DFT results

With r2SCAN meta-GGA, we obtain for Cd4Bi2O in I4/mmm a V/N of 24.0 Å^3/atom.
With HSE06 hybrid DFT, we obtain for Nb8Co4SnSb3 in Cm a V/N of 17.3 Å^3/atom.
With PET-OMat-S (machine-learned potential), we obtain for monoclinic BaCaSr₂Zn₂Bi₄ in Cm, No. 8 (-1.5% biaxial strain in the (001) plane) a V/N of 34.4 Å^3/atom.
In experiments on C8H10ClN3O (P-1) at ambient pressure, the volume is 10.06 Å³/atom (150 K, diffraction). Calculations on triclinic C₈H₁₀ClN₃O in P1̄, No. 2 (at 1.5 GPa) with BEEF-vdW yield a V/N of 10.0 Å^3/atom.
Calculations on triclinic Ba₂Ag₄Sn₂SeS₅Te₂ in P1, No. 1 with PET-OMat-S+D3(BJ) (machine-learned potential) yield a V/N of 26.9 Å^3/atom.
Calculations on tetragonal ZrCo₄Al₅ in P4/mmm, No. 123 with MACE-MPA-0 (machine-learned potential) yield a V/N of 12.9 Å^3/atom.
Calculations on tetragonal Ca₃Cr₂O₇ in I4/mmm, No. 139 with r2SCAN meta-GGA (remark: not the ground state) yield a V/N of 11.2 Å^3/atom.
With DFT (PBEsol), we obtain for Zn2InSb2 in I4/mmm a V/N of 23.7 Å^3/atom.
With PET-MAD-S 1.6 (machine-learned potential), we obtain for TiPtAl in P63/mmc a V/N of 15.2 Å^3/atom.
With PET-OMat-S (machine-learned potential), we obtain for cubic LaNi₄Ag in F4̄3m, No. 216 a V/N of 15.1 Å^3/atom.
Calculations on triclinic Ca₂CrP₃ in P1̄, No. 2 (-2% biaxial strain in the (001) plane) with DFT (PBEsol) yield a V/N of 18.6 Å^3/atom.
Calculations on orthorhombic BaCa₅ZrO₈ in Immm, No. 71 with DFT (PBEsol) yield a V/N of 15.3 Å^3/atom.
With r2SCAN meta-GGA, we obtain for tetragonal PuIn₃ in P4/mmm, No. 123 (remark: not the ground state) a V/N of 25.0 Å^3/atom.
Calculations on orthorhombic TaV₂C₂ in Cmc2₁, No. 36 with DFT (PBEsol) yield a V/N of 10.5 Å^3/atom.
Calculations on MnFe in P-3m1 with MEAM (force field) yield a V/N of 12.0 Å^3/atom.
With DFT (PBEsol), we obtain for tetragonal Sc₂Ni₉Ga in P4/mmm, No. 123 a V/N of 11.8 Å^3/atom.
With SevenNet-0 (machine-learned potential), we obtain for orthorhombic Pd₃Ni₂GeSi₄ in Amm2, No. 38 (remark: doubtful: it relaxed to a cell whose proportions differ from the given one's by over 8%) a V/N of 14.6 Å^3/atom.
Calculations on triclinic MgCdHg₂Se₄ in P1̄, No. 2 (+2.4% biaxial strain in the (010) plane) with PET-MAD-S 1.6 (machine-learned potential) yield a V/N of 28.0 Å^3/atom.
Calculations on triclinic Mg₂CuInSe₄ in P1, No. 1 (P1 order with 54% unlike pairs) with MACE-MPA-0 (machine-learned potential) yield a V/N of 26.2 Å^3/atom.
Calculations on monoclinic chromium selenide bromide in C2/m, No. 12 with r²SCAN+rVV10 yield a V/N of 23.3 Å^3/atom.
Calculations on tetragonal Mg₂VPt₅B₂ in P4/mbm, No. 127 with DFT (PBE) yield a V/N of 14.0 Å^3/atom.
Calculations on rhombohedral Fe₃Sn₂ in R3̄m, No. 166 (+3% biaxial strain in the (0001) plane) with MACE-MPA-0 (machine-learned potential) yield a V/N of 17.0 Å^3/atom.
Calculations on monoclinic TaTiSi₃C₅ in Cm, No. 8 (+1% uniaxial strain along [001]) with r2SCAN meta-GGA yield a V/N of 11.7 Å^3/atom.
Calculations on Ga5N3O3 in Pmm2 with DFT (PBEsol) yield a V/N of 12.3 Å^3/atom.